DFT results

Task: estimate the BEEF-vdW result for CdCl$_{2}$I$_{4}$IrRb in No. 5 (remark: doubtful).
Answer: hole conductivity effective mass (directional harmonic mean) 1.907 m₀

Task: estimate the LDA+U result for BiLiO$_{6}$Ti$_{2}$ in No. 99 (remark: doubtful: it relaxed to a cell whose proportions differ from the given one's by over 8%).
Answer: lowest zone-centre optic mode frequency (negative when imaginary) 44.05 cm⁻¹, ⟨ε$_{∞}$⟩ 5.457, direction-averaged n(0) 2.336 and double refraction (n$_{e}$ − n$_{o}$) -0.016

Q: What does r2SCAN give for V in No. 223?
A: The density of states within about 0.2 eV of the Fermi energy is 1.109 states/eV per atom.

Q: What does HISS give for Au$_{2}$MgMnN$_{2}$Pt$_{4}$ in No. 139 (remark: not the ground state)?
A: The calculated E$_{g}$ is 0.00 eV.

Q: What does WC give for GeNi$_{2}$SiTi$_{2}$ in No. 160?
A: The hole conductivity effective mass (directional harmonic mean) is 0.968 m₀.

Q: What does PBEsol give for MgCdZnO3 in P3m1 (-0.75% uniaxial strain along [1-100])?
A: The average volume per atom is 13.2 Å3/atom.

Task: estimate the r2SCAN+rVV10 result for SiSSe in C2/m.
Answer: calculated lowest direct bandgap 2.854 eV

Q: What does PET-OMat-S (machine-learned potential) give for InRh$_{2}$Zn in No. 123 (+1% (110) biaxial strain)?
A: The average volume per atom is 15.5 Å3/atom.

Q: What does r2SCAN give for Pb$_{3}$Rh$_{5}$ in No. 65?
A: The density of states within about 0.2 eV of the Fermi energy is 0.579 states/eV per atom.

Task: estimate the HSE12s+SOC result for AgGaY$_{4}$ in No. 123.
Answer: density of states within about 0.2 eV of the Fermi energy 1.037 states/eV per atom

Q: What does BEEF-vdW give for ClO$_{2}$PbSb in No. 63?
A: The calculated E$_{g}$ is 2.07 eV.

Q: What does PBEsol+DMFT give for AlRhNiZn in Imm2?
A: The largest lasting magnetic moment of any d shell in the paramagnetic regime is 0.075 Bohr magnetons, the maximum equal-time d-shell moment is 1.067 Bohr magnetons and the quasiparticle mass enhancement is 1.190.

Q: What does mBEEF give for Al$_{6}$AsP$_{3}$Sb$_{2}$ in No. 156 (under uniaxial strain of -0.5% in the [0001] direction)?
A: The average volume per atom is 23.5 Å3/atom.

Task: estimate the rSCAN result for BPt in No. 129.
Answer: average volume per atom 11.7 Å3/atom
As measured, BPt (P63/mmc) has a volume of 9.91 Å³/atom (diffraction).

Q: What does r2SCAN give for IrSiTa in No. 216?
A: The electron band mass is 0.27 m₀.

Q: What does LDA give for RuTi$_{3}$ in No. 225?
A: The density of states within about 0.2 eV of the Fermi energy is 1.695 states/eV per atom and the Fermi-surface average of v$_{F}$ is 3.249 10⁵ m/s.